Computed values

At the GGA-PBEsol level, CoNi3Cu8 (Pm-3m, No. 221) (under biaxial strain of -3.6% in the (110) plane) shows a calculated VBM–CBM gap of 0.00 eV.
According to HSE06@PBE, β-gallium selenide (P6_3/mmc, No. 194) (under biaxial strain of -1% in the (0001) plane) has a calculated VBM–CBM gap of 1.70 eV. Experimentally, unstrained GaSe (P63/mmc) has a band gap of 2.0 eV.
At the GGA-PBE level, YRu3Si2 (P6/mmm, No. 191) (constrained to the YRu3Al2 lattice) shows a calculated VBM–CBM gap of 0.00 eV.
According to HSE06+D3(BJ), copper diphosphide (P2_1/c, No. 14) (+2.4% uniaxial strain parallel to [010]) has a calculated VBM–CBM gap of 1.48 eV. In experiments on unstrained CuP2 (P21/c), the band gap is 1.51 eV (optical absorption edge at room temperature).
At the AM05 level, ordered Hf0.25Ti0.75 (P4/mmm, No. 123) (shear strain of +4.5% between the [110] and [001] directions) shows a calculated VBM–CBM gap of 0.00 eV.
At the GGA-PBE level, WMoO6 (P4mm) (at 1.5 GPa) shows a calculated VBM–CBM gap of 0.19 eV.
At the HSEsol level, GeSi2C3 (P63mc) shows a calculated VBM–CBM gap of 2.76 eV.
At the RPBE+SOC level, Sn4Ge3 (C2/m, No. 12) (at a pressure of 2 GPa) shows a calculated VBM–CBM gap of 0.00 eV.
According to r²SCAN, HfSiC2 (P3m1, No. 156) has a calculated VBM–CBM gap of 1.22 eV.
At the WC level, 4H-ZnS (P63mc) shows a calculated VBM–CBM gap of 2.01 eV. Measurements on ZnS (P63mc) find a band gap of 3.85 eV (4H).
At the GGA-PBEsol level, BaMg2S3 (Cmcm, No. 63) shows a calculated VBM–CBM gap of 2.70 eV.
According to GFN1-xTB (tight binding), NbMoS4 (P-6m2, No. 187) (under biaxial strain of +1.5% in the (0001) plane) has a calculated VBM–CBM gap of 0.00 eV.
According to DFT-LDA, Sn2HfTiO6 (Fm-3m, No. 225) has a calculated VBM–CBM gap of 1.73 eV.
At the HSE level, zirconium germanate (C2/m, No. 12) (constrained to the ZrTiO4 lattice) shows a calculated VBM–CBM gap of 4.43 eV.
At the vdW-DF-cx level, NaCd2 (Fd-3m) shows a calculated VBM–CBM gap of 0.00 eV.
At the HSE level, Ga4PAs3 (Pmm2) (on the lattice of Al4PAs3) shows a calculated VBM–CBM gap of 1.41 eV. Experiment gives Ga4PAs3 (alloy, F-43m) a band gap of 1.72 eV (film, photoluminescence).